* magnesium orthosilicate (space group P-3m1, No. 164): RPBE (remark: doubtful: it includes the strain energy of another functional's geometry) ΔE (vs. I4/mmm phase) -75.26 meV/atom
* ZnCdS2 (space group P-4m2, No. 115): PET-OMAD-S (machine-learned potential) (remark: without LO-TO splitting) maximum zone-center phonon frequency (no LO-TO splitting) 304 cm⁻¹
* Sn2V (space group P6_422, No. 181), +1.2% [0001] uniaxial strain: DFT (PBEsol) volume per atom 19.2 Å3/atom; vs expt.: unstrained Sn2V (Fddd): volume = 20.24 Å³/atom (diffraction)
* BiAu2 (space group P6_3/mmc, No. 194), under an applied pressure of 1.5 GPa: PBE+D3 volume per atom 21.5 Å3/atom; vs expt.: BiAu2 (Fd-3m) at ambient pressure: volume = 20.87 Å³/atom (diffraction)
* Ge9Si (space group R3m, No. 160), +2% [11-20] uniaxial strain: MACE-MPA-0 (machine-learned potential) volume per atom 23.3 Å3/atom
* lead metastannate (space group Pm-3m, No. 221), lattice fixed to that of PbTiO3: DFT (PBEsol) average electron effective mass 0.31 m0
* hafnium monosulfide (space group P6_3mc, No. 186): DFT (PBEsol) (remark: doubtful: it includes the strain energy of another functional's geometry) ΔE (vs. P-6m2 phase) 577.4 meV/atom
* Ge3Sn2SiN8 (space group Pm, No. 6), +1% [100] uniaxial strain: DFT (PBEsol) total energy per atom referenced to zero strain 0.562 meV/atom, uniaxial stress σ (positive in tension) 1.470 GPa
* Gd2SiMoO8 (space group I-4, No. 82): DFT (PBEsol) a-axis lattice constant 5.065 Å, unit-cell parameter c 11.06 Å, mass density 6.631 g/cm^3, average nearest-neighbor distance ⟨d_NN⟩ 1.827 Å, smallest first-neighbour distance of oxygen 1.672 Å, maximum distance from O to its first-shell neighbors 1.780 Å
* AlGaP2 (space group P-3m1): PBE+D3(BJ) volume per atom 21.2 Å3/atom
* WMoO6 (space group P4/mmm): PET-OMat-S (machine-learned potential) (remark: without LO-TO splitting) maximum zone-center phonon frequency (no LO-TO splitting) 948 cm⁻¹
* GaAl3S6 (space group R3, No. 146), +2.25% [0001] uniaxial strain: DFT (PBE) min. optical phonon freq. at Γ (imag. as negative) 102.1 cm⁻¹, ⟨ε_∞⟩ 8.077, directionally averaged long-wavelength refractive index 2.842